[r2SCAN] FeRbS4V (space group I-4): volume = 26.0 Å³ per atom
[r2SCAN] Be2N2Na (space group I4/mcm): volume = 10.5 Å³ per atom
[r2SCAN] VFe2Os (space group F-43m): volume = 12.8 Å³ per atom
[r2SCAN] Cu2O4W (space group Fmm2): volume = 13.2 Å³ per atom; vs expt.: Cu2O4W (P1): volume = 12.58 Å³/atom (diffraction)
[r2SCAN+rVV10] LiEu2GaSn2 (space group P3m1): volume = 25.5 Å³ per atom
[PBE] calcium tetrafluoroberyllate (space group Cmcm): volume = 14.0 Å³ per atom
[PBE] Pt2SnY (space group P63/mmc): volume = 20.6 Å³ per atom
[r2SCANh] AgB2O6Pa (space group R-3): volume = 12.6 Å³ per atom
[r2SCAN] CoFe3O6 (space group Pna21): volume = 10.1 Å³ per atom
[r2SCAN] Co2In5Zn (space group Pnnm): volume = 19.6 Å³ per atom
[r2SCAN] germanium (space group P43212): volume = 20.9 Å³ per atom; vs expt.: volume = 20.45 Å³/atom (diffraction)
[r2SCAN] MoPd6V (space group P63/mmc): volume = 14.8 Å³ per atom